Simulation summary

We ran PET-OMat-S (machine-learned potential) on Li<sub>2</sub>CeAs<sub>2</sub> in P-3m1, #164 and found that its volume is 22 Å³/atom.
We ran PET-OMAD-S (machine-learned potential) on Cd<sub>3</sub>SnTe<sub>4</sub> in P4/mmm, #123 and found that its volume is 28 Å³/atom.
We ran GGA-PBE on IrPtAl<sub>2</sub> in P4/mmm, #123 and found that its volume is 14 Å³/atom.
When tetragonal La<sub>2</sub>CoO<sub>4</sub> in I4/mmm, #139 (uniaxial [100] strain of +1%) is calculated with PET-OMat-S (machine-learned potential), the volume is 14 Å³/atom. Experiment gives unstrained La2CoO4 (Cmce) a volume of 13.50 Å³/atom (diffraction).
We ran PET-MAD-S 1.6 (machine-learned potential) on Sn<sub>2</sub>Si in Imma, #74 (uniaxial [010] strain of -0.5%) and found that its volume is 30 Å³/atom.
We ran PET-OMat-S (machine-learned potential) on CuIn4AuSn4 in C2 (+1.5% biaxial strain in the (001) plane) and found that its volume is 25 Å³/atom.
We ran GGA-PBE on CaCdZn4O6 in Cm and found that its volume is 14 Å³/atom.
When cubic elpasolite Cs<sub>2</sub>LiLaBr<sub>6</sub> is calculated with MACE-MPA-0+D3(BJ) (machine-learned potential), the volume is 35 Å³/atom.
We ran CHGNet 0.3.0 (machine-learned potential) on Ag<sub>4</sub>ClI<sub>3</sub> in Cm, #8 (pressure: 0.5 GPa) and found that its volume is 33 Å³/atom.
When Ti2Ta2NbCo5 in P4/mmm (+1.5% biaxial strain in the (110) plane) is calculated with PET-OMAD-S (machine-learned potential), the volume is 13 Å³/atom.
When SrHfBi2Sb4 in P4/mmm (at 4 GPa) is calculated with MACE-MPA-0 (machine-learned potential), the volume is 26 Å³/atom.
When laitakarite (Bi<sub>4</sub>Se<sub>3</sub>) in R-3m, #166 (+0.8% (0001) biaxial strain) is calculated with PET-OMAD-S+D3(BJ) (machine-learned potential), the volume is 28 Å³/atom. Experimentally, unstrained Bi4Se3 (R-3m) has a volume of 30.08 Å³/atom (diffraction).
When RbLiAu<sub>2</sub> in P4/mmm, #123 (pressure: 4 GPa) is calculated with BLYP, the volume is 23 Å³/atom.
When BaSrZr<sub>2</sub>S<sub>6</sub> in P-6m2, #187 (pressure: 2 GPa) is calculated with PET-OMAD-S (machine-learned potential), the volume is 23 Å³/atom.
We ran AM05 on Be2SnSiN4 in Ama2 and found that its volume is 10 Å³/atom.
When InGaTe2 in P-6m2 (+1.6% biaxial strain in the (0001) plane) is calculated with PBE+D3(BJ), the volume is 33 Å³/atom.
When eta-Cu<sub>2</sub>In is calculated with GGA-PBEsol, the volume is 15 Å³/atom.
We ran PBE+D3(BJ) on MoVS<sub>2</sub>Se<sub>2</sub> in P-6m2, #187 and found that its volume is 18 Å³/atom.
When Fe<sub>2</sub>PtPd in Pmmm, #47 is calculated with RPBE, the volume is 14 Å³/atom.
When L12 Fe<sub>3</sub>Ga is calculated with GGA-PBE, the volume is 12 Å³/atom. Experiment gives it a volume of 12.45 Å³/atom (diffraction).
We ran PET-OMat-S (machine-learned potential) on Sm<sub>2</sub>YCdZn<sub>4</sub> in R-3m, #166 (uniaxial [0001] strain of -3%) and found that its volume is 22 Å³/atom.
When Sb in Pm-3m, #221 is calculated with LDA, the volume is 28 Å³/atom. Experimentally, Sb (Pm-3m) has a volume of 31.55 Å³/atom (diffraction).
When TiN is calculated with GGA-PBEsol, the volume is 9 Å³/atom. Experiment gives it a volume of 9.51 Å³/atom (diffraction).
We ran GGA-PBEsol on double perovskite Sr<sub>2</sub>MgMoO<sub>6</sub> in I4/m, #87 (uniaxial [100] strain of +1.2%) and found that its volume is 12 Å³/atom. Experimentally, unstrained Sr2MgMoO6 (P-1) has a volume of 12.27 Å³/atom (diffraction).
When NiSb in Fm-3m, #225 is calculated with PET-OMat-S (machine-learned potential), the volume is 18 Å³/atom. As measured, NiSb (P63/mmc) has a volume of 17.22 Å³/atom (diffraction).
We ran MACE-MPA-0 (machine-learned potential) on In2GaSb2P in Imm2 and found that its volume is 30 Å³/atom.
We ran MACE-MPA-0 (machine-learned potential) on CsMnCl<sub>3</sub> in R-3m, #166 (remark: not the ground state) and found that its volume is 29 Å³/atom. Experimentally, CsMnCl3 (R-3m) has a volume of 27.94 Å³/atom (diffraction).
We ran GGA-PBEsol on LaIr<sub>2</sub>Si<sub>2</sub> in P4/nmm, #129 (uniaxial [001] strain of +1%) and found that its volume is 17 Å³/atom. When unstrained LaIr2Si2 (I4/mmm) is measured, the volume is 17.18 Å³/atom (diffraction).
When Sc2InGaAl2N6 in C2 is calculated with MACE-MPA-0 (machine-learned potential), the volume is 11 Å³/atom.
When TiTaCSn in P3m1, #156 is calculated with GGA-PBEsol, the volume is 18 Å³/atom.
When SiGe in R3m, #160 (-0.5% (0001) biaxial strain) is calculated with GFN1-xTB (tight binding), the volume is 23 Å³/atom.
When Au<sub>4</sub>CuIn<sub>2</sub>Sn in Pmm2, #25 (pressure: 4 GPa) is calculated with GGA-PBEsol, the volume is 19 Å³/atom.